Computed values

We ran GFN1-xTB (tight binding) on Ga$_{5}$InP$_{6}$ in P3m1, no. 156 and found that its volume per atom is 22.9 Å³/atom.

We ran MACE-MPA-0 (machine-learned potential) on In$_{4}$P$_{2}$AsSb in P$\bar{4}$m2, no. 115 (at 8 GPa) (remark: without LO-TO splitting) and found that its ω$_{max}$(Γ) is 342 cm^-1.

When Mg$_{2}$HgZnS$_{4}$ in Cm, no. 8 is calculated with LDA, the hole effective mass (harmonic mean over directions) is 0.764 m_0.

When FePt$_{2}$ in P$\bar{3}$m1, no. 164 is calculated with PBE, the formation energy per atom is -0.17 eV/atom.

When CGeSi$_{10}$ in Cm, no. 8 is calculated with r2SCAN, the ρ is 2.735 g/cm³, the mean nearest-neighbour distance is 2.214 angstrom, the lattice constant a is 13.93 angstrom, the lattice parameter b is 3.711 angstrom, the c-axis lattice parameter is 8.940 angstrom and the angle between the a and c axes of the conventional cell is 106.3 degrees.

We ran PBE on a freestanding sheet of PbO and found that its ionization energy is 4.50 eV.

We ran PET-MAD-S 1.6 (machine-learned potential) on ordered W$_{0.25}$Mo$_{0.75}$ in R$\bar{3}$m, no. 166 (-2.4% uniaxial strain along [1-100]) and found that its ΔE vs. the undeformed cell is 7.927 meV/atom and its uniaxial tensile stress (negative in compression) is -6.676 GPa.

When CsCl-type YAu is calculated with PBE, the density of electronic states g(E) within roughly 0.2 eV on either side of the Fermi level is 0.605 states/eV per atom and the average Fermi velocity is 6.051 10⁵ m/s.

When ordered WS$_{0.5}$Se$_{1.5}$ in P$\bar{3}$m1, no. 164 is calculated with PBE+D3(BJ), the bulk modulus K is 59 GPa.

We ran PBE on Fe$_{2}$Pt$_{3}$Pd$_{3}$ in P4mm, no. 99 and found that its density of electronic states g(E) within roughly 0.2 eV on either side of the Fermi level is 1.029 states/eV per atom, its spin polarization P close to the Fermi level is -40.18 % and its largest on-site spin moment is 3.277 μB.

When FeCoB$_{2}$ in Pmc2$_{1}$, no. 26 (-3.6% biaxial strain in the (001) plane, other dimensions held) is calculated with SCAN, the density of electronic states g(E) within roughly 0.2 eV on either side of the Fermi level is 0.311 states/eV per atom, the spin polarization P close to the Fermi level is -52.11 % and the largest on-site spin moment is 1.349 μB.

When ordered W$_{0.5}$Mo$_{0.5}$O$_{3}$ in P4/nmm, no. 129 (+1% biaxial strain in the (110) plane, other dimensions held) is calculated with PBE, the calculated direct gap E$_{g}$,dir is 0.432 eV.

When beta-BiI (started as C2/m (form 1)) is calculated with PW91, the calculated direct gap E$_{g}$,dir is 0.605 eV. As measured, it has a band gap of 0.09 eV (ARPES).

We ran PBEsol on Ba$_{2}$SrZr$_{3}$O$_{9}$ in Amm2, no. 38 (on the lattice of Ba2SrTi3O9) and found that its calculated band gap is 3.39 eV.

When CoNi$_{3}$Si$_{2}$ in P2$_{1}$/m, no. 11 (+2.4% biaxial strain in the (001) plane) is calculated with LDA, the density of electronic states g(E) within roughly 0.4 eV on either side of the Fermi level is 0.516 states/eV per atom, the ΔE vs. the undeformed cell is 12.94 meV/atom and the mean in-plane stress σ$_{∥}$ (positive = tensile) is 7.997 GPa.

When Zr$_{2}$TiPdSi$_{4}$ in Pm, no. 6 is calculated with PET-MAD-S 1.6 (machine-learned potential), the formation energy per atom is -0.66 eV/atom.

When La$_{2}$IrIn$_{8}$ in P4/mmm, no. 123 (+2.4% biaxial strain in the (001) plane) is calculated with CHGNet 0.3.0 (machine-learned potential), the volume per atom is 26.1 Å³/atom. In experiments on unstrained La2IrIn8 (P4/mmm), the volume is 24.79 Å³/atom (293 K, diffraction).

We ran rev-vdW-DF2 on TaV$_{2}$N$_{3}$ in P$\bar{6}$m2, no. 187 (remark: doubtful) and found that its density of electronic states g(E) within roughly 0.2 eV on either side of the Fermi level is 0.129 states/eV per atom.

We ran MACE-MPA-0 (machine-learned potential) on Ca$_{3}$Sn$_{2}$O$_{7}$ in Cmcm, no. 63 and found that its highest Γ-point phonon frequency of the simulation cell is 695.7 cm^-1.

We ran HSE06 on ordered Sn$_{0.25}$Si$_{0.75}$ in Pmn2$_{1}$, no. 31 (+3.6% shear strain between [010] and [100]) and found that its calculated direct gap E$_{g}$,dir is 0.780 eV.

We ran HSE06@PBE on CdZnSSe in R3m, no. 160 (-1% biaxial strain in the (0001) plane) and found that its calculated direct gap E$_{g}$,dir is 1.495 eV. As measured, Cd0.5Zn0.5S0.5Se0.5 (wurtzite, P63mc) has a band gap of 2.45 eV (film, 300 K, optical transmission).

We ran B3LYP on HfSn$_{3}$S$_{7}$Se in Pm, no. 6 (-1% uniaxial strain along [100]) (remark: doubtful: the step to a band edge, which was taken from another method's bands, may not hold here) and found that its calculated direct gap E$_{g}$,dir is 1.686 eV.

We ran SevenNet-l3i5 (machine-learned potential) on ZnTiCS in R3m, no. 160 and found that its C$_{44}$ is 11.41 GPa.

We ran PBE on Zr$_{2}$Fe$_{3}$Ge in P6$_{3}$/mmc, no. 194 (no spin) and found that its energy difference E − E(FM start) is 244.7 meV per Fe atom.